Simulation summary

PBE0@PBE run on Hg₂ZnTe₃ in No. 5, -0.5% axial strain in the [001] direction finished: computed band gap = 1.43 eV
mBJ run on ordered Na₀.₂₅Li₀.₇₅H in No. 47 finished: computed band gap = 5.65 eV
HSE06 run on ordered GeSe₀.₂Te₀.₈ in No. 139 finished: computed band gap = 0.43 eV
GW (G₀W₀@PBE) run on AlSb in F-43m finished: computed band gap = 1.77 eV; vs experiment: band gap = 1.65 eV (zincblende)
PBE0 run on ScCu₂AlO₄ in No. 164 finished: computed band gap = 4.07 eV
GW (G₀W₀@PBE) run on zinc-blende aluminum arsenide in No. 216, -2.4% axial strain in the [001] direction finished: computed band gap = 1.84 eV; vs experiment: unstrained AlAs (zincblende, F-43m): band gap = 2.15 eV (298 K)
HSE06@PBE run on ordered WS₁.₇₅Se₀.₂₅ in No. 156, at 0.5 gigapascals finished: computed band gap = 1.17 eV
GW (G₀W₀@PBE) run on BeF₂ (beryllium fluoride) in No. 225 finished: computed band gap = 9.61 eV
PBEsol+D3(BJ) run on ordered InSe₀.₅S₀.₅, 2D form finished: computed band gap = 1.41 eV
HSE06 run on ordered CdSe₀.₅Te₀.₅ in No. 156 finished: computed band gap = 1.15 eV
revTPSS run on LaCu5 in P6/mmm, on the lattice of LaCo5 finished: computed band gap = 0.00 eV; vs experiment: unstrained LaCu5 (Haucke compound, P6/mmm): band gap = 0 eV (a metal, no gap)
PBE run on LiH2OCl in Cmcm finished: computed band gap = 5.69 eV
r2SCAN0 run on YScAlN₃ in No. 156, biaxially strained by +1.5% in the (0001) plane finished: computed band gap = 2.36 eV
LDA run on Ru₂IrNi in No. 10, at 10 gigapascals finished: computed band gap = 0.00 eV
PBEsol run on ordered RbMg₀.₅Zn₀.₅H₃ in No. 225 (remark: doubtful: the gap is so narrow that the bands may be crossed or inverted) finished: computed band gap = 0.14 eV
GW (G₀W₀@PBE) run on Pb₂CaMoO₆ in No. 225 (remark: doubtful: the step to a band edge, which was taken from another method's bands, may not hold here) finished: computed band gap = 1.91 eV
LAK run on ordered Sr₀.₅Ca₁.₅ZnN₂ in No. 38, +1.5% biaxial strain parallel to (001), zero out-of-plane strain finished: computed band gap = 1.23 eV
PW91 run on WSO₆ in No. 99 finished: computed band gap = 1.19 eV
r2SCAN+rVV10 run on GaBAsP in No. 160 finished: computed band gap = 0.90 eV
PBE run on ordered Ge₀.₅Si₂.₅N₄ in No. 166, biaxially strained by +1.6% in the (0001) plane finished: computed band gap = 2.15 eV
PBE run on MgZn₂O₃ in No. 44, at 20 gigapascals finished: computed band gap = 1.71 eV; vs experiment: MgZn2O3 (alloy, P63mc): band gap = 3.99 eV (film, optical transmission)
HSE06@PBE run on HfPtSSe₃, 2D form finished: computed band gap = 1.21 eV
HSE06@PBE run on ZnIn₂SiO₆ in No. 148 finished: computed band gap = 3.16 eV
optB88-vdW run on LiSbS₂ in No. 15, +1% biaxial strain parallel to (100), zero out-of-plane strain finished: computed band gap = 0.00 eV
revPBE run on GeO2 in P63/mmc finished: computed band gap = 2.93 eV; vs experiment: GeO2 (rutile, P42/mnm): band gap = 4.68 eV
HSE06@PBE run on HfSn3O8 in Fmm2, at 3 GPa finished: computed band gap = 4.60 eV
rSCAN run on AgAuS in Cmcm finished: computed band gap = 0.46 eV
rev-vdW-DF2+U run on Sc₂MnFeO₆ in No. 146 finished: computed band gap = 0.00 eV
HSE06@PBE run on rutile tin dioxide in No. 136, biaxially strained by +1% in the (001) plane finished: computed band gap = 2.90 eV; vs experiment: unstrained SnO2 (P42/mnm): band gap = 3.6 eV (300 K, optical)
GW (G₀W₀@PBE) run on LaScO₃ (lanthanum scandate) in No. 156, at 2 gigapascals finished: computed band gap = 5.41 eV; vs experiment: LaScO3 (Pnma) at ambient pressure: band gap = 6.0 eV (onset of optical conductivity)
HSE06@PBE run on ordered In₀.₇₅Ga₀.₂₅Se₀.₇₅S₀.₂₅ in No. 156 finished: computed band gap = 1.06 eV
PBE run on Mn₂NiHgAl₄ in No. 47 finished: computed band gap = 0.00 eV